First-principles data

PBEsol run on CsBrF6 (R-3), uniaxially strained by -2.25% along [0001] (remark: without LO-TO splitting) finished: highest zone-center phonon = 552 cm-1 [experimental value: unstrained CsBrF6 (R-3): highest zone-centre phonon 562 cm⁻¹ (powder, Raman)]
PET-OMat-S (machine-learned potential) run on TlScTe2 (R-3m) (remark: without LO-TO splitting) finished: highest zone-center phonon = 229 cm-1